First-principles data

## Cu2AuZn [P4/nmm]
r2SCAN results
V/N: 13.6 Å³/atom

## K$_{3}$Bi$_{2}$Br$_{9}$ [P1, no. 1]
r2SCAN+rVV10 results
V/N: 35.1 Å³/atom

## VCuB [Pnma, no. 62], no spin
r2SCAN results
V/N: 9.8 Å³/atom

## VReB [Cmcm, no. 63]
r2SCAN results
V/N: 10.9 Å³/atom

## AgMg$_{2}$AlS$_{4}$ [Pmn2$_{1}$, no. 31]
HSEsol results
V/N: 21.6 Å³/atom

## Si$_{3}$(BO$_{3}$)$_{4}$ [P$\bar{4}$3m, no. 215]
PBE results
V/N: 18.7 Å³/atom

## Eu$_{2}$Ti$_{2}$O$_{5}$S$_{2}$ [I4/mmm, no. 139]
r2SCAN results
V/N: 15.3 Å³/atom

## LaIr2Si2 [I4/mmm]
r2SCAN results
V/N: 18.1 Å³/atom
measured: volume 17.18 Å³/atom (diffraction)

## YBiTe$_{3}$ [R$\bar{3}$m, no. 166]
r2SCAN+rVV10 results
V/N: 35.0 Å³/atom

## Mn2O3 [R-3]
r2SCAN+rVV10 results
V/N: 9.9 Å³/atom
measured: Mn2O3 (Ia-3): volume 10.43 Å³/atom (diffraction)

## CsRbMn2H6 [Fm-3m]
r2SCAN+rVV10 results
V/N: 13.9 Å³/atom

## NaLaTiO$_{4}$ [I4mm, no. 107]
HSE06 results
V/N: 12.8 Å³/atom